Computed values

With TPSS, we obtain for ordered In0.75Al0.25N (#8) (ε_biax = +0.75% in the (001) plane) a calculated minimum direct band gap of 0.230 eV.
With rev-vdW-DF2, we obtain for ordered MoS0.5Se1.5 (#44) (ε_biax = +1% in the (010) plane) a calculated minimum direct band gap of 1.049 eV.
Calculations on ordered CdS0.75Se0.25 (#156) with HSE06@PBE yield a calculated minimum direct band gap of 1.625 eV.
As measured, unstrained Zr0.5Ti0.5O2 (alloy, Pbcn) has a band gap of 3.65 eV (diffuse reflectance at room temperature). With PBEsol, we obtain for ordered Zr0.5Ti0.5O2 (#216) (using the GeTiO4 cell parameters) a calculated minimum direct band gap of 4.843 eV.
Calculations on Li2PbTiO4 (#119) (at 6 GPa) with PBE yield a calculated minimum direct band gap of 1.390 eV.
Calculations on BaCl2 (P-62m) (-1% uniaxial strain along [0001]) with PBE0@PBE yield a calculated minimum direct band gap of 6.561 eV.
Calculations on ordered Hf0.5Ti0.5O2 (#119) with rSCAN yield a calculated minimum direct band gap of 2.933 eV.
Calculations on WMoO6 (Amm2) with AM05 yield a calculated minimum direct band gap of 1.638 eV.
Calculations on CuAlHfTiO6 (R3) with PBE0 yield a calculated minimum direct band gap of 3.149 eV.
In the lab, unstrained AlSb (F-43m) shows a smallest direct gap of 2.15 eV. Calculations on AlSb (#216) (using the GaSb cell parameters) with PBEsol yield a calculated minimum direct band gap of 1.230 eV.
Measurements on GaN (P63mc) find a band gap of 3.4 eV (wurtzite, at Γ). With PBEsol, we obtain for hexagonal GaN a calculated minimum direct band gap of 1.896 eV.
Calculations on Pb2AsTaO6 (#38) with HSE06@PBE yield a calculated minimum direct band gap of 2.336 eV.
Calculations on Na3SbSeS3 (#160) with PBE+D3 yield a calculated minimum direct band gap of 1.776 eV.
Calculations on ScGe2SbSe5 (#156) with HSE06 yield a calculated minimum direct band gap of 0.983 eV.
Experiment gives Ba0.5Sr0.5TiO3 (alloy, Pm-3m) a smallest direct gap of 3.96 eV (film, optical transmittance). With PBEsol, we obtain for ordered Ba0.5Sr0.5TiO3 (#99) (-1.6% strain applied along the [110] axis) a calculated minimum direct band gap of 2.207 eV.
Measurements on unstrained ZnS (zinc blende, F-43m) find a band gap of 3.7 eV. With HSE06@PBE, we obtain for zinc blende ZnS (#216) (ε_biax = +2% in the (001) plane) a calculated minimum direct band gap of 3.217 eV.